crystal	symmetry	system	functional	remark	result	measured
InAl2Ga2Sb5	Imm2	-	evGW0@r2SCAN	-	threshold energy for strong absorption (10 per micrometer) 2.266 eV; spectral reflectance at 589 nm 36.77 %; real refractive index (589 nm) 4.052; absorption index k at 589 nm 0.338; real refractive index (193 nm) 1.007; absorption index k at 193 nm 2.604	-
V3Al	Pm-3n	-	LDA (VWN)	-	mean density of states in a window of roughly ±0.4 eV centred on EF 1.527 states/eV per atom	-
Mg2PtH4	Fmmm	-	r2SCAN	-	mean atomic volume 8.9 Å³/atom	-
HfTaNiSi2	C2/m	(010) surface, 7.6 Å film	r2SCAN+rVV10	-	mean density of states in a window of roughly ±0.2 eV centred on EF 0.604 states/eV per atom	-
SrGa2Te4	Cccm	Ba substituting for Sr, 1 in 4	r2SCAN	-	energy of substitution -0.39 eV	-
HfTi2Cu4Si4	Imm2	-	r2SCAN	-	mean density of states in a window of roughly ±0.4 eV centred on EF 0.485 states/eV per atom; alloy formation enthalpy from the Immm parent compounds Hf3Cu4Si4 and Ti3Cu4Si4 8.779 meV/atom	-
Ca6AuSb2	-	(10-10) film, about 14 Å thick (on the ordered crystal's own axes), with La for the outermost Ca	v2-sregTM	-	work function Φ 2.82 eV	-
Ni3GeSe4	Amm2	-	HSE06	-	calculated bandgap 0.00 eV	-
BaV2F6	P-31m	Va_V (q = 0) center, cell size N_atoms = 27	HSE06	not the ground state; doubtful: the run may have ended in a false, metastable or unconverged electronic or spin state	calculated widest DOS gap near the Fermi level EF 2.444 eV; calculated highest occupied to lowest unoccupied eigenvalue gap 0.000 eV	-
MgSbSe2I	C2/m	(010) face, 6.1-Å-thick slab	HISS+SOC	-	calculated minimum vertical band gap 1.301 eV	-
rosiaite-type CaSb2O6	-	-	DD-RSH-CAM	-	calculated bandgap 6.62 eV	band gap 5.0 eV (powder, optical)
HfSn2S3Se3	-	2D sheet	HSE06	-	cell parameter a 3.733 angstrom; lattice constant b 19.50 angstrom; thickness t measured between outermost atomic centres 3.093 angstrom	-
ordered Cd0.75Hg0.25S	P1	P_S center (site 8 of 8), 1/16 substitution	HSE06	-	calculated widest DOS gap near the Fermi level EF 1.385 eV; calculated highest occupied to lowest unoccupied eigenvalue gap 0.000 eV	-
Hf2Pt2InBi	I-42d	Bi_Hf (q = 0) center, cell size N_atoms = 24	r2SCAN	-	average nearest-neighbor outward relaxation at the defect site 0.063 angstrom; maximum change in position of a host atom 0.138 angstrom	-
Rb4MnBr6	R-3c	neutral Rb vacancy (8-fold site), 44-atom cell, from the pure elements	r2SCAN	-	defect formation enthalpy ΔHf 4.41 eV	-
Mg3BN3	P4/mmm	Zn substituting for B, 1 in 8	SOGGA	doubtful: a missing or small moment may come from starting with too little spin, or none	total spin moment per cell 0.004 Bohr magnetons; largest local spin magnetic moment μ_spin 0.001 Bohr magnetons	-
Ti2Pt3	Cmcm	(001) surface, 4.6 Å film	HSE06	-	work function Φ 4.51 eV	-
TlOCl	Pmmn	2D sheet, 3 ML	HSEsol	-	electron affinity (EA) 6.39 eV	-
RbAgI2	I-4m2	Ag_i (q = 0) center, cell size N_atoms = 36	PBEsol	doubtful: the moment doesn't fit the electron count, so bands are partly filled on this k-mesh	total spin moment per cell 0.750 Bohr magnetons; largest local spin magnetic moment μ_spin 0.134 Bohr magnetons	-
Y2Pd3AuZn10	Cm	-	PBEsol	-	calculated bandgap 0.00 eV	-
Pd13Cu3	Amm2	Pd_Cu (q = 0) center (next to 2 Cu and 10 Pd), cell size N_atoms = 32	PBEsol	-	mean density of states in a window of roughly ±0.4 eV centred on EF 1.486 states/eV per atom	-
AlPSiS	P3m1	2D sheet, 1L nanosheet	r2SCAN+D3(BJ)-ATM	-	electron effective mass 0.74 m₀	-
Au8Ag3Al2	Cmmm	(010) face, 22.4-Å-thick slab	r2SCAN	-	specific surface energy 1.12 J/m^2	-
TiRh3	Pm-3m	Mo substituting for Rh, 1 in 24	HSE06	-	energy of substitution 1.16 eV	-